DFT (PBEsol) gives A15 V3Ir [Pm-3n] a unit cell dimension a of 4.739 angstrom, a D_calc of 10.77 g/cc and a mean NN distance of 2.439 angstrom. Measurements on it find a = 4.788 Å (experimental value quoted from ICSD 104591).

TPSS predicts that orthorhombic C2 Cr1 V2 [Cmc21] (remark: doubtful: it includes the strain energy of another functional's geometry) has an E_f of -0.43 eV per atom.

PET-MAD-S 1.6 (machine-learned potential) gives trigonal Ga2 N3 P3 Sb4 [P3m1] (remark: without LO-TO splitting) a highest phonon wavenumber at q = 0 (without LO–TO splitting) of 557 cm^-1.

r2SCAN meta-GGA gives hexagonal Cu1 La3 Pb1 S7 [P63] a directional harmonic mean hole mass ⟨1/m_h*⟩⁻¹ of 1.328 mₑ, an arithmetic mean of the Voigt and Reuss shear moduli of 20.94 GPa, a Young's modulus (Voigt–Reuss–Hill average) of 54.99 GPa, an elastic stiffness c11 of 100.3 GPa and an elastic stiffness c12 of 33.22 GPa.

DFT (PBEsol) gives monoclinic C3 Nb2 W2 [C2/m] an E_f of -0.30 eV per atom.

mBEEF gives C6H7FO3 [P1] (at 2 GPa) an average electron effective mass of 2.04 mₑ.

r2SCAN meta-GGA gives L12 AgCu3 [Pm-3m] (on the lattice of PdCu3) a mean NN distance of 2.597 angstrom and an average Ag-site bond length (12 nearest neighbors) of 2.597 angstrom.

SevenNet-l3i5 (machine-learned potential) predicts that tetragonal Ba1 Cr1 Li2 O4 [I-42m] has an elastic stiffness c44 of 24.09 GPa, a VRH Poisson's ratio of 0.326, a longitudinal sound speed in the polycrystalline material of 5.123 km s⁻¹, a shear sound speed (polycrystalline) of 2.601 km s⁻¹ and an elastic Debye temperature θ_D of 365.2 K.